DFT results

Cs2F3I3Pb2 in Pmm2, orthorhombic | HSE06@PBE | calculated smallest direct gap: 3.451 eV
PtSe4Zr in P-3m1, trigonal, +0.8% equibiaxial strain in (0001) | GFN1-xTB (tight binding) (remark: doubtful: it relaxed to a cell whose proportions differ from the given one's by over 8%) | atomic volume: 21.3 A^3/atom
monoclinic cobalt monogermanide, +0.8% equibiaxial strain in (001) | DFT-LDA | near-Fermi-level density of states (DOS, window half-width ≈ 0.2 eV): 0.542 states/eV per atom | elastic strain energy: 1.732 meV/atom | mean biaxial stress (tension positive): 2.745 GPa
Cl6CsLi4Rb in C2/m, monoclinic, -1% equibiaxial strain in (001) | GGA-PBE | m_e*: 0.44 mₑ
Hf2LaNaO6 in Fm-3m, cubic | rSCAN | E_f: -3.53 eV/atom
Br3Cl3Cs2Sn2 in Pmm2, orthorhombic | GGA-PBEsol (remark: doubtful: the result may have an error that comes from the set-up or the analysis) | m_e*: 0.21 mₑ
InLa2LuO6 in R3, rhombohedral | r2SCAN meta-GGA | ρ: 7.183 g/cm3 | average nearest-neighbor distance: 2.225 Å | lattice parameter along the a axis: 5.864 Å | length of lattice vector c: 15.46 Å | mean bond length between the In site and its 6 nearest neighbours: 2.224 Å
AlGaNi2 in P4/mmm, tetragonal | DFT-LDA | E_f: -0.55 eV/atom
Ge2Se3Sn in C2/m, monoclinic | DFT-LDA | E_f: -0.26 eV/atom
Cl6TeTl2 in Fm-3m, cubic, -2% axial strain in the [001] direction | GGA-PBE | calculated smallest direct gap: 2.426 eV
Zr2Se3S, sheet, +1.5% biaxial strain in its plane | MS2 (remark: doubtful) | ionization energy: 6.17 eV
copper monoxide (CuO) in P42/mmc, tetragonal, +2% axial strain in the [110] direction | AM05 | minimum optical phonon frequency ω_min at the Γ point (imaginary modes negative): 161.2 cm^-1
lanthanum aluminium oxide (LaAlO3) in P3m1, trigonal | RPBE | atomic volume: 14.3 A^3/atom; vs experiment: LaAlO3 (Pm-3m): volume 11.08 Å³/atom (diffraction)
Ge2SiSn in P-4m2, tetragonal | RPBE | E_f: 0.08 eV/atom
zinc-blende InP in F-43m, +2.4% uniaxial strain along [001] | PET-OMat-S+D3(BJ) (machine-learned potential) (remark: without LO-TO splitting) | top zone-centre optical mode: 296 cm^-1; vs experiment: unstrained InP (zinc blende (B3), F-43m): highest zone-centre phonon 306.9 cm⁻¹ (confocal micro-Raman)
tungsten mononitride (WN) in P-6m2, hexagonal, lattice parameters set to TaN values | LAK | calculated E_g: 0.00 eV
PtSiTi in F-43m, cubic, lattice parameters set to TiNiSi values | r2SCAN meta-GGA | shear modulus (VRH average): 94.74 GPa | Hill-averaged Young's modulus: 261.1 GPa | elastic constant C11: 442.7 GPa | elastic constant C12: 313.8 GPa | elastic constant C44: 122.7 GPa
L12 LaTl3 | GGA-PBEsol | E_f: -0.40 eV/atom; vs experiment: formation enthalpy -43.27 kcal/mol (AuCu3 type, 298 K, DTA)
Mg3S4Zn in Pm-3m, cubic, -0.75% equibiaxial strain in (001) | GGA-PBEsol | atomic volume: 16.8 A^3/atom
Ca4ZnO5 in I4/mmm, -3% uniaxial strain along [001] | GGA-PBE | elastic strain energy: 7.660 meV/atom | tension-positive uniaxial stress: -6.226 GPa
Cd4Mg2S3Se3 in P3m1, trigonal | DFT-LDA | m_e*: 0.12 mₑ
hcp elemental ruthenium in P63/mmc, hexagonal, -3.6% equibiaxial strain in (11-20), other strain components zero | GGA-PBEsol | near-Fermi-level density of states (DOS, window half-width ≈ 0.2 eV): 0.706 states/eV per atom | mean carrier speed at the Fermi energy: 7.197 10⁵ m/s | elastic strain energy: 105.7 meV/atom | mean biaxial stress (tension positive): -38.24 GPa
S8TaTi2V in Cmm2, orthorhombic, +1.5% equibiaxial strain in (100), other strain components zero | GGA-PBEsol | average nearest-neighbor distance: 2.347 Å | shortest V nearest-neighbour distance: 2.294 Å | first-shell V bond distance (max.): 2.479 Å
zircon-type lanthanum orthovanadate, +3% equibiaxial strain in (100) | HSE06 hybrid DFT | calculated E_g: 4.35 eV; vs experiment: unstrained LaVO4 (monoclinic monazite, P21/c): band gap 3.5 eV (powder)